First-principles data

* HfSnS3O (Cm), +3.6% uniaxial strain along [010], other dimensions held: HSE06@PBE calculated direct band gap 1.464 eV
* Chevrel phase Mo6LuS8, +1.2% (0001) biaxial strain: DFT (LDA) atomic volume 17.2 Å³ per atom
* Pb2Ba3 (P43212, no. 96): DFT-PBEsol (remark: doubtful: the gap is so narrow that the bands may be inverted) m_e* 0.49 m₀
* Zn2Ti (Fd-3m, no. 227), Fd-3m input geometry: DFT-PBE calculated band-gap energy 0.00 eV
* Mn3CdTe4 (P-3m1, no. 164): DFT (r2SCAN) (remark: not the ground state; doubtful: it includes the strain energy of another functional's geometry) E_f -0.42 eV/atom
* ZnCs3Cl5 (I4/mcm, no. 140): DFT-PBEsol unit-cell parameter a 9.131 Å, lattice constant c 14.35 Å, density 3.562 g/cc, average nearest-neighbour interatomic distance 2.783 Å, distance from cesium to the closest atom in its first coordination shell 3.385 Å, longest Cs–neighbour distance in the first coordination sphere 3.769 Å; vs expt.: a = 9.242, c = 14.493 Å (292 K, diffraction)
* VHfN2 (Pmmm, no. 47): DFT-PBE atomic volume 10.6 Å³ per atom
* BiTi8O7 (Cmmm, no. 65), -1.2% (001) biaxial strain: MACE-MPA-0 (machine-learned potential) atomic volume 12.5 Å³ per atom
* Mo2TiHfSi8 (Pm, no. 6), -1.6% (100) biaxial strain: DFT-PBEsol atomic volume 14.2 Å³ per atom
* TiZnCu2Se4 (I-42m, no. 121), P = 4 GPa: DFT (r2SCAN) unit-cell parameter a 5.546 Å, lattice constant c 10.87 Å, density 5.526 g/cc, average nearest-neighbour interatomic distance 2.375 Å, mean distance between the titanium site and the 4 closest atoms 2.395 Å
* Si5GeN8 (Pm, no. 6), under uniaxial strain of -1.5% in the [100] direction: GFN1-xTB (tight binding) calculated direct band gap 5.120 eV
* ZnSiAsSb (R3m, no. 160), (0001) plane strained biaxially by +1%, remaining dimensions unchanged: DFT-PBE average DOS within approximately ±0.2 eV of the Fermi level 0.331 states/eV per atom, Fermi-surface average of v_F 4.256 10⁵ m/s, energy difference ΔE with respect to the unstrained lattice 1.707 meV atom⁻¹, average in-plane stress (tensile positive) 1.203 GPa
* ScYSi2O7 (C2, no. 5), (001) plane strained biaxially by +1.5%, remaining dimensions unchanged: DFT (LDA) m_e* 2.03 m₀
* Ti2LaS4I (P4/mmm, no. 123): SevenNet-l3i5 (machine-learned potential) min. optical phonon freq. at Γ (imag. as negative) 21.41 cm⁻¹
* TaSi2C3 (P3m1, no. 156), -1.6% (0001) biaxial strain: DFT (r2SCAN) average DOS within approximately ±0.4 eV of the Fermi level 0.198 states/eV per atom, energy difference ΔE with respect to the unstrained lattice 9.303 meV atom⁻¹, average in-plane stress (tensile positive) -8.050 GPa
* NbTaLi2O6 (R3, no. 146), -1.6% (0001) biaxial strain: DFT (LDA) (remark: doubtful) m_e* 1.18 m₀
* Cr2O3 (R-3c), +0.75% uniaxial strain along [11-20]: DFT-PBEsol calculated band-gap energy 1.39 eV; vs expt.: unstrained Cr2O3 (eskolaite, R-3c): band gap = 3.5 eV
* Zn2SeTe (Pm, no. 6), -2.25% (001) biaxial strain: DFT (r2SCAN) (remark: doubtful) energy difference ΔE with respect to the unstrained lattice 10.46 meV atom⁻¹
* Al2RhCo (P4/mmm, no. 123): DFT-PBE density 7.059 g/cc, average nearest-neighbour interatomic distance 2.523 Å, unit-cell parameter a 2.948 Å, lattice constant c 5.842 Å, mean distance between the rhodium site and the 8 closest atoms 2.591 Å
* Ta2SSe3 (Cm, no. 8): DFT (LDA) (remark: doubtful: it includes the strain energy of another functional's geometry) E_f -0.93 eV/atom
* Ga2SnO4 (Ama2, no. 40), sheared by +6.75% between the [001] and [100] axes: DFT-PBEsol energy difference ΔE with respect to the unstrained lattice 7.232 meV atom⁻¹, shear stress τ 2.335 GPa
* Bi2O2Te (bismuth oxytelluride) (R3m, no. 160), P = 2 GPa: rev-vdW-DF2 change in cell volume -4.191 %
* Y2CoAg (P4/mmm), on the lattice of Ca2CoAg: DFT (r2SCAN) total magnetic moment per atom 0.18 μB/atom
* AlCoPd2 (P3m1, no. 156), P = 2.5 GPa: optB88-vdW total magnetic moment per atom 0.33 μB/atom
* AuAlAsCl (R3m): SevenNet-0 (machine-learned potential) (remark: without LO-TO splitting) maximum zone-center phonon frequency (no LO-TO splitting) 370 cm⁻¹
* NbSc2NaO6 (P4mm, no. 99): DFT (LDA) atomic volume 12.5 Å³ per atom
* monoclinic AlGaO3, sheared by +1.8% between the [010] and [001] axes: PET-OMAD-S (machine-learned potential) energy difference ΔE with respect to the unstrained lattice 0.548 meV atom⁻¹, shear stress τ 1.006 GPa
* Zn2CdS2Te (Imm2, no. 44): DFT-PBEsol hole effective mass (harmonic mean over directions) 0.512 m₀
* Ge2SSe, freestanding sheet, biaxial strain ε_∥ = +1.2%: DFT-PBEsol average nearest-neighbour interatomic distance 2.436 Å, distance between the outermost atomic planes 2.478 Å, distance from germanium to the closest atom in its first coordination shell 2.363 Å, longest Ge–neighbour distance in the first coordination sphere 3.030 Å
* MgZnI4 (P2/m): MACE-MPA-0+D3(BJ) (machine-learned potential) K_0 20 GPa
* Hg2Cd2SeTe3 (Cm, no. 8): PET-MAD-S 1.6+D3(BJ) (machine-learned potential) K_0 42 GPa
* rutile tantalum dioxide (P42/mnm, no. 136): DFT-PBEsol E_f -2.68 eV/atom